{"compound": "Nb3V", "space_group": "Pmma", "system": "(100) surface, 4.8 Å film", "method": "PBEsol", "avg. NN distance r_NN [Å]": 2.594, "slab thickness d between the centres of the outermost atoms [Å]": 2.911, "closest atom–atom distance [Å]": 2.440}
{"compound": "GaAs", "system": "(110) surface slab, ca. 10 Å thick, outermost arsenic exchanged for phosphorus", "method": "PBEsol", "avg. NN distance r_NN [Å]": 2.399, "distance between the outermost atomic planes [Å]": 8.156, "nearest-neighbour separation between a substitutional atom and the host film [Å]": 2.364}
{"compound": "2H-WTe2", "system": "nanosheet, 1-layer-thick film", "method": "LDA", "ionization potential (IP) [eV]": 4.8}
{"compound": "ZnCr2Se4", "space_group": "Fd-3m", "method": "PET-OMat-S (machine-learned potential)", "average volume per atom [Å³ per atom]": 21}
{"compound": "bcc Fe", "system": "(111) surface plane, slab thickness = 10.6 Å", "method": "PBEsol", "workfunction [eV]": 4.0, "experimental value": "work function = 4.81 eV ((111) face)"}
{"compound": "GaAl2P3", "space_group": "P3m1", "system": "(11-20) surface plane, slab thickness = 9.7 Å", "method": "PBE", "ionization potential (IP) [eV]": 5.6}
{"compound": "In3GaSe3S3", "space_group": "P1", "method": "PBE", "average volume per atom [Å³ per atom]": 24}
{"compound": "Pb5Sn3Se8", "space_group": "P2/m", "system": "neutral Se-on-Pb antisite (site 3 of 3), 32-atom cell", "method": "HSEsol", "remark": "doubtful", "total spin magnetic moment of the cell [μ_B]": 2}